{"formula": "AgAu2Sn", "sg": "#63", "case": "(001) facet, film 4.9 angstroms in thickness", "xc": "optB88-vdW", "theoretical band gap Eg [eV]": 0.0}
{"formula": "AlAs2In3P2", "sg": "#8", "case": "(010) facet, film 8.3 angstroms in thickness", "xc": "DFT-PBEsol", "theoretical band gap Eg [eV]": 1.2}
{"formula": "Br2PRbTi", "sg": "#187", "case": "(11-20) facet, film 4.2 angstroms in thickness", "xc": "DFT-PBE", "theoretical band gap Eg [eV]": 0.6}
{"formula": "N2ScY", "sg": "#123", "case": "(110) facet, film 7.0 angstroms in thickness", "xc": "DFT-PBEsol", "remark": "doubtful: the gap is so narrow that the bands may be crossed or inverted", "theoretical band gap Eg [eV]": 0.0}
{"formula": "GeHfV", "case": "thin film exposing the (001) face, ≈7-Å-thick layer with the outermost Ge substituted by As, indices in the ordered crystal's lattice basis", "xc": "DFT-PBEsol", "theoretical band gap Eg [eV]": 0.0}
{"formula": "HfO2", "case": "(100) film, about 8 Å thick, with Se for the outermost O", "xc": "DFT-PBE", "theoretical band gap Eg [eV]": 0.9}
{"formula": "Sb2Se2Te", "sg": "R3m", "case": "sheet, 3 layers", "xc": "PBE+D3(BJ)", "remark": "doubtful: the gap is so narrow that the bands may be crossed or inverted", "theoretical band gap Eg [eV]": 0.1}
{"formula": "AlIn3N4", "sg": "#8", "xc": "HSE06@PBE", "theoretical band gap Eg [eV]": 1.2}
{"formula": "4H-Cu", "sg": "#194", "case": "(10-10) facet, film 6.7 angstroms in thickness", "observed": "bulk Cu (Fm-3m): band gap 0 eV (a metal, no gap)", "xc": "rSCAN", "theoretical band gap Eg [eV]": 0.0}
{"formula": "AuGa2", "sg": "Fm-3m", "case": "(110) surface, 11.0 Å film", "observed": "bulk AuGa2 (CaF2 type, Fm-3m): band gap 0 eV (a metal, no gap)", "xc": "DFT-PBEsol", "theoretical band gap Eg [eV]": 0.0}
{"formula": "MoWS4", "case": "sheet", "xc": "DFT-PBE", "theoretical band gap Eg [eV]": 1.8}
{"formula": "Hf2SnS3Se3", "sg": "Cm", "xc": "PBE0@PBE", "theoretical band gap Eg [eV]": 1.7}
{"formula": "α-GeSe", "case": "two-dimensional crystal, number of layers: 1", "observed": "GeSe (Pnma): band gap 1.26 eV (nanostructure, 4 layers, diffuse reflectance)", "xc": "HSE06@PBE", "theoretical band gap Eg [eV]": 1.8}
{"formula": "B4N3P", "sg": "#166", "xc": "PBE+D3(BJ)", "theoretical band gap Eg [eV]": 2.4}
{"formula": "AlN4ScY2", "sg": "#10", "xc": "DFT-r2SCAN", "theoretical band gap Eg [eV]": 0.7}
{"formula": "delta-Cl2Zn", "xc": "PBE0@PBE", "theoretical band gap Eg [eV]": 6.4}